Computed values

CeMoO4Cl (space group Pc, #7) / revPBE+D3 / enthalpy of formation -2.39 eV/atom
orthorhombic zinc monoarsenide / DFT (LDA) / a-axis length 5.572 angstrom / lattice constant b 7.114 angstrom / unit-cell edge length c 7.425 angstrom [observed: a = 5.673, b = 7.275, c = 7.557 Å (300 K, diffraction, on the paper's own axes)]
rhombohedral perovskite praseodymium orthoaluminate / revPBE / isotropic shear modulus 112 GPa / Young's modulus (isotropic average) 277 GPa / isotropic Poisson ratio ν 0.234 / c11 331 GPa / c12 110 GPa / c13 79.3 GPa
RbPSe6 (space group Pca21, #29) / revPBE (remark: it relaxed far from the starting structure) / a-axis length 12.907 angstrom / lattice constant b 8.635 angstrom / unit-cell edge length c 12.809 angstrom [observed: a = 11.776, b = 6.858, c = 11.46 Å (293 K, diffraction, on the paper's own axes)]
MoSi2-type OsAl2 / PET-MAD (a learned potential that was trained on r2SCAN), at its own relaxed structure and not DFT's / enthalpy of formation -0.60 eV/atom
CsCl-type IrAl / DFT-HSE06 / a-axis length 2.984 angstrom [observed: a = 2.983 Å (powder)]
titanium(II) bromide (space group P-3m1, #164) / DFT (LDA) / local spin moment on Ti 0.05 μB
CsCl-type caesium iodide, using the r2SCAN-rVV10 relaxed structure / G0W0 from r2SCAN / calculated band-gap energy 6.33 eV [observed: band gap = 6.2 eV]
orthorhombic CsPbBr3 (space group Pnma) / DFT (LDA) (remark: it relaxed far from the starting structure) / isotropic shear modulus 7.16 GPa / Young's modulus (isotropic average) 19.2 GPa / isotropic Poisson ratio ν 0.338 / c11 36.2 GPa / c12 15.3 GPa / c13 19.0 GPa [observed: Young's modulus = 15.8 GPa]
Zr2Ag (space group I4/mmm, #139) / OFR2 / a-axis length 3.247 angstrom / unit-cell edge length c 11.920 angstrom [observed: a = 3.246, c = 12.004 Å (MoSi2 type)]
columbite cobalt(II) niobate / BLYP / static k value 32.4 [observed: static permittivity = 22 (ceramic, at 6.7 GHz)]
1T-platinum(IV) sulfide / r2SCAN+rVV10 / cohesive energy E_coh 4.54 eV/atom [observed: cohesive energy = 4.25 eV per atom (heats of formation)]
thallous sulfide (space group R3, #146) / HSEsol / V/N 28.7 Å³/atom [observed: volume = 28.71 Å³/atom (diffraction)]
antifluorite disodium selenide / rev-vdW-DF2 / V/N 26.2 Å³/atom [observed: volume = 26.31 Å³/atom (diffraction)]
chalcopyrite copper aluminum telluride / vdW-DF2 / V/N 30.6 Å³/atom
orthorhombic diarsenic pentoxide / r2SCAN+D4 / V/N 12.1 Å³/atom [observed: volume = 12.07 Å³/atom (diffraction)]
calcium iridate (space group Cmcm, #63) / revTPSS / V/N 11.3 Å³/atom [observed: volume = 11.29 Å³/atom (2 K, diffraction)]
orthopyroxene manganese metagermanate / rVV10 / a-axis length 5.534 angstrom / lattice constant b 19.512 angstrom / unit-cell edge length c 9.321 angstrom [observed: a = 5.437, b = 19.245, c = 9.228 Å (diffraction, on the paper's own axes)]
GdRh2Si2 (space group I4/mmm, #139) / DFT-PBEsol / a-axis length 4.023 angstrom / unit-cell edge length c 9.967 angstrom [observed: a = 4.042, c = 9.986 Å (ThCr2Si2-type tetragonal, powder X-ray diffraction)]
Rh2FeSn (space group I4/mmm, #139), at the r2SCAN geometry / RPA (remark: from white Sn) / enthalpy of formation -0.45 eV/atom
α-zinc orthosilicate / revTPSS / V/N 12.7 Å³/atom [observed: volume = 12.42 Å³/atom (diffraction)]
hcp magnesium metal (space group P63/mmc, #194) / r2SCAN+D3 / a-axis length 3.154 angstrom / unit-cell edge length c 5.111 angstrom [observed: a = 3.2 Å (hcp)]
Pb4FeSb6S14 (space group P21/c, #14) / BLYP (remark: it relaxed far from the starting structure) / c33 17.6 GPa / c44 10.3 GPa / c66 5.9 GPa
alpha-gallium trifluoride / vdW-DF-cx / V/N 11.6 Å³/atom [observed: volume = 11.77 Å³/atom (293 K, diffraction)]